Computed values

| Formula | Symmetry | System | Theory | Remark | Result | observed |
|---|---|---|---|---|---|---|
| Ca2 N4 Sr1 Te1 | Pmn2₁ | - | PBEsol | doubtful: two programs disagree under PBEsol | refractive index at 589 nm 2.626 | - |
| Al2 Ga1 Zr1 | P4/mmm | - | r2SCAN | - | energy of formation -0.5 eV/atom | - |
| Al1 Os1 Ru1 Zr1 | F-43m | - | r2SCAN+SOC | - | density of states within about 0.2 eV of the Fermi level 0.797 states/eV per atom | - |
| Mo1 Pd1 Si3 Ti1 | Amm2 | - | PBEsol | - | density 6.309 g/cm³; mean distance to the nearest neighbour 2.473 Å; lattice constant a 3.552 Å; lattice constant b 3.335 Å; lattice constant c 14.87 Å; mean distance from the Pd site to its 6 nearest neighbours 2.571 Å | - |
| Ti3Al | P63/mmc | +1.2% biaxial strain in the (10-10) plane | HSE06 | - | computed band gap 0.0 eV | unstrained Ti3Al (P63/mmc): band gap = 0 eV (metallic, no gap) |
| Zr2CrMnCo2 | Cmcm | +1.5% biaxial strain in the (100) plane | HSE06 | doubtful: it relaxed to a cell whose proportions differ from the given one's by over 8% | volume 17 Å³/atom | - |
| Cd1 Ga1 Mg1 Ti1 | Pmmm | under biaxial strain of -0.5% in the (010) plane | LAK | - | computed band gap 0.0 eV | - |
| O4 S1 Te1 | C2/c | at 4 gigapascals | HSE06+D3 | - | mean electron mass 1.25 m_e | - |
| As1 B1 Ga1 P1 | R3m | under biaxial strain of +2.4% in the (0001) plane | BEEF-vdW | without LO-TO splitting | top optical phonon 693 cm-1 | - |
| In8P7Sb | P-4m2 | on the lattice of In8As7Sb | PET-OMAD-S (machine-learned potential) | - | shear modulus (Hill average) 28.13 GPa; Young's modulus (Hill average) 67.70 GPa; elastic constant C11 80.48 GPa; elastic constant C12 8.92 GPa; elastic constant C13 24.70 GPa; elastic constant C33 64.55 GPa | - |
| In2 S1 Sn1 | Pmn2₁ | - | HSE06 | - | computed band gap 0.0 eV | - |
| Ni3 Si1 | Fm-3m | - | r2SCAN+rVV10 | - | energy of formation -0.4 eV/atom | Ni3 Si1 (β', cubic, Pm-3m): formation enthalpy = -35.5 kcal/mol |
| Bi2 P1 Ta6 | P-62m | - | LDA | - | computed band gap 0.0 eV | - |
| alpha-CuGaO₂ | - | applied [1-100]–[0001] shear of +3.38% | SOGGA11 | - | computed band gap 0.9 eV | unstrained CuGaO2 (R-3m): band gap = 2.55 eV (powder, optical absorption) |
| C1 Co3 Cr3 | Fd-3m | - | PBE | - | lattice constant a 10.50 Å | - |
| C3 Nb3 V1 | R3m | - | MS-PBEl | doubtful: it includes the strain energy of another functional's geometry | energy of formation -0.5 eV/atom | - |